DFT results

Q: What does SevenNet-0 (machine-learned potential) give for rhombohedral CsSnI3 (R-3m, #166)?
A: The cell volume per atom is 50 Å³ per atom.
As measured, CsSnI3 (Pnma) has a volume of 43.59 Å³/atom (300 K, diffraction).

Q: What does HSE06@PBE give for a carbon dopant on a nitrogen site (C_N) (site 5 of 8) in monoclinic GeSi2N4 (Pm, #6) (1 in 16)?
A: The computed max. energy gap near EF is 2.580 eV, the computed energy gap between occupied and unoccupied states is 1.903 eV, the total magnetic moment per cell is 1 Bohr magnetons and the largest atomic spin magnetic moment is 0.237 Bohr magnetons.

Task: estimate the PBE result for the hexagonal Hf2S(10-10) surface (P63/mmc, #194) (8.7 Å film).
Answer: vacuum work function 3.4 eV

Task: estimate the PBEsol result for the orthorhombic NiCu3(1 1 0) surface (Pmmm, #47) (4.1 Å film) (remark: doubtful).
Answer: density of electronic states g(E) within roughly 0.2 eV on either side of the Fermi level 0.705 states/eV per atom

Q: What does PBEsol give for AlBN2 (Pmc21)?
A: The mh* (harmonic average over directions) is 0.893 m_0.

Task: estimate the PBE result for a carbon dopant on a nitrogen site (C_N) (next to 1 Ge and 2 Si) in rhombohedral Ge3Si3N8 (R3, #146) (6.25% C).
Answer: computed max. energy gap near EF 1.492 eV and computed energy gap between occupied and unoccupied states 1.067 eV

Task: estimate the PBE result for a gallium dopant on a titanium site (Ga_Ti) in orthorhombic TiSi2O6 (C222, #21) (1 in 4).
Answer: a-axis length 5.174 Å, b-axis length 9.484 Å, cell length c 5.853 Å, ⟨dNN⟩ (dopant site, 4-fold coordination) 1.832 Å and per-atom volume change ΔV/V0 -0.218 %

Q: What does PET-OMat-S (machine-learned potential) give for C substituting for N in γ-Ge3N4 (Fd-3m) (1 in 16)?
A: The energy of substitution is 2.9 eV.

Q: What does SevenNet-l3i5 (machine-learned potential) give for the neutral aluminum vacancy (V_Al) (site 3 of 3) in orthorhombic Ga3Al3NAs5 (Pmm2, #25) (24-atom cell, from the pure elements)?
A: The E_f is 2.5 eV.

Q: What does MACE-MPA-0 (machine-learned potential) give for a neutral indium-on-aluminum antisite defect (In_Al) (site 2 of 3) in monoclinic InAl3O6 (Cm, #8) (30-atom cell, from the pure elements)?
A: The E_f is 3.7 eV.

Q: What does PBEsol give for the orthorhombic Au2Ag(0 1 0) surface (Immm, #71) (6.1 Å film)?
A: The vacuum work function is 5.0 eV.

Task: estimate the rev-vdW-DF2 result for a sulfur dopant on a selenium site (S_Se) in trigonal PtSeTe (P3m1, #156) (1 in 9) (remark: doubtful: it includes the strain energy of another functional's geometry).
Answer: energy of substitution 0.0 eV

Task: estimate the HSE06@PBE result for the monoclinic SiO2(0 1 0) surface (Cc, #9) (13.2 Å film).
Answer: computed VBM–CBM gap 3.5 eV
As measured, bulk SiO2 (phase not stated) has a band gap of 9.0 eV (indirect).

Q: What does HSE06@PBE give for a neutral aluminum-on-gallium antisite defect (Al_Ga) in tetragonal In2Ga2Al3P7 (I-4m2, #119) (28-atom cell)?
A: The computed max. energy gap near EF is 2.225 eV and the computed energy gap between occupied and unoccupied states is 2.225 eV.

Task: estimate the r²SCAN result for the monoclinic ZnSiPAs(0 1 0) surface (Cc, #9) (3.9 Å film).
Answer: electron affinity (EA) 4.3 eV

Task: estimate the LDA result for a 2D sheet of Al4TeSeS2 (remark: doubtful).
Answer: VBM depth below vacuum 5.4 eV

Task: estimate the MACE-MPA-0 (machine-learned potential) result for orthorhombic GeSiO4 (C2221, #20).
Answer: cell volume per atom 16 Å³ per atom

Task: estimate the MACE-MPA-0 (machine-learned potential) result for monoclinic Pd4SiGe3 (Pm, #6).
Answer: Hill shear modulus 43.67 GPa, Young's modulus (Voigt–Reuss–Hill average) 116.4 GPa, maximum phonon frequency at Γ (simulation cell) 290.1 cm^-1, PdSi–PdGe mixing energy (Pnma endmembers as reference) 5.453 meV/atom, νH 0.333 and polycrystalline longitudinal sound velocity 4.469 km s⁻¹

Q: What does PBEsol give for Sn3SeTe2 (P-3m1)?
A: The a-axis length is 4.365 Å, the cell length c is 10.69 Å, the ρ is 6.503 g cm⁻³, the average nearest-neighbor distance is 3.064 Å and the shortest nearest-neighbor distance is 2.995 Å.

Task: estimate the LDA result for cubic Na4Ta3NbO12 (Im-3m, #229).
Answer: ρ 6.347 g cm⁻³, average nearest-neighbor distance 2.121 Å, a-axis length 7.836 Å, average distance d_avg from Ta to the 6 nearest atoms 1.959 Å and average distance d_avg from Nb to the 6 nearest atoms 1.958 Å

Task: estimate the LDA result for the tetragonal TiMoN(1 0 0) surface (I-4m2, #119) (8.5 Å film).
Answer: density of electronic states g(E) within roughly 0.2 eV on either side of the Fermi level 0.755 states/eV per atom

Q: What does HSE06 give for the rhombohedral HgZnTe2(11-20) surface (R3m, #160) (8.9 Å film)?
A: The computed VBM–CBM gap is 1.8 eV.

Task: estimate the PBEsol result for monoclinic Ag2Au (C2/c, #15).
Answer: cell volume per atom 17 Å³ per atom

Task: estimate the PBEsol result for the neutral magnesium vacancy (V_Mg) (site 3 of 3) in tetragonal Mg4SnSi3N8 (P-4, #81) (32-atom cell, from the pure elements).
Answer: E_f 6.0 eV